DFT results

When CdHgMgS3 in P3m1 is calculated with HSE06@PBE, the calculated band gap is 1.7 eV.
When C8H9NSe in P-1 (under an applied pressure of 1 GPa) is calculated with HSE06+D3(BJ), the calculated band gap is 2.9 eV.
We ran r²SCAN on NiNb7 in I4/mmm and found that its calculated band gap is 0.0 eV.
When VW3Se8 in P-6m2 (-0.8% (10-10) biaxial strain) is calculated with r²SCAN+D3(BJ) (remark: doubtful: so small a gap may close between the k-points), the calculated band gap is 0.0 eV.
When Cu4Mg2SiGeS6Se2 in Cm (under an applied pressure of 10 GPa) is calculated with r²SCAN, the calculated band gap is 1.6 eV.
When ScCuSe2 in P3m1 is calculated with HSE, the calculated band gap is 1.5 eV.
When Y2GeBr2 in P-3m1 is calculated with MS0, the calculated band gap is 0.2 eV.
When Ni2PdLu3 in P4/mmm (+2% (100) biaxial strain) is calculated with HSE, the calculated band gap is 0.0 eV.
We ran HSE on SnRh10Ge5 in Pm (-3% (001) biaxial strain) and found that its calculated band gap is 0.0 eV.
We ran HSE on BiSbOTe2 in Cmc2_1 and found that its calculated band gap is 0.6 eV.
We ran r²SCAN on PtBaSi3 in I4mm (-1.5% (001) biaxial strain) and found that its calculated band gap is 0.0 eV. Measurements on unstrained PtBaSi3 (I4mm) find a band gap of 0 eV (a metal, no gap).
When SnMg2SiN4 in I-4 is calculated with HSE, the calculated band gap is 3.5 eV.
When SnCu2MgTe4 in I-42m is calculated with HSE, the calculated band gap is 1.0 eV.
We ran B1WC on BiMg2KRbSb in Aem2 and found that its calculated band gap is 1.4 eV.
When Nb3TiCN3 in P3m1 is calculated with optB88-vdW, the calculated band gap is 0.0 eV.
We ran DFT-LDA on Pb4HgO5 in I4/m and found that its calculated band gap is 0.9 eV.
When PtRbCsH4 in I-4m2 (uniaxial ε_[100] = +2%, ε⊥ = 0) is calculated with MVS, the calculated band gap is 3.0 eV.
We ran r²SCAN on SnGe4C in Cm (uniaxial ε_[001] = -1.5%, ε⊥ = 0) and found that its calculated band gap is 0.0 eV.
When Ag2W2NbMo3 in Pmm2 (under an applied pressure of 3 GPa) is calculated with HSE (remark: doubtful: it relaxed to a cell whose proportions differ from the given one's by over 8%), the calculated band gap is 0.0 eV.
When C9H9NO2 in P-1 (-1.2% (001) biaxial strain) is calculated with HSE06+D3, the calculated band gap is 4.1 eV.
When Mg4SSe2Te in C222 (uniaxial strain ε = -0.8% along [001]) is calculated with HSE12s, the calculated band gap is 3.2 eV.
We ran HSE06+D3 on TiSHCl in R3m (+0.8% (0001) biaxial strain) and found that its calculated band gap is 2.1 eV.
We ran LAK on Pd3Y2Zn in P4/mmm (-1% (001) biaxial strain) and found that its calculated band gap is 0.0 eV.
When CdZn5S2Se4 in P1 is calculated with revM11, the calculated band gap is 7.1 eV.
When Al4PAsSb2 in Cm (uniaxial strain ε = -1.5% along [001]) is calculated with GGA-PBEsol, the calculated band gap is 0.8 eV.
When In3Pd2Y3 in P-62m is calculated with rMS-RPBEl, the calculated band gap is 0.0 eV.
When Y4BiTe3 in Cmmm is calculated with r²SCAN, the calculated band gap is 0.0 eV.
When Bi2PbMg in P4/mmm is calculated with HSE, the calculated band gap is 0.0 eV.
We ran HSE on Ga6InAs6Sb in R3m (under an applied pressure of 4 GPa) and found that its calculated band gap is 0.7 eV.
When Sn2AuNi3Sb in Cm (+3% biaxial strain in (001), no Poisson relaxation) is calculated with r²SCAN, the calculated band gap is 0.0 eV.
When Ni3Pd3Fe2 in Pmmm (-3% (001) biaxial strain) is calculated with HISS, the calculated band gap is 0.0 eV.
We ran HSE on Zn4Fe3Mn2 in P-3m1 (under an applied pressure of 12 GPa) and found that its calculated band gap is 0.0 eV.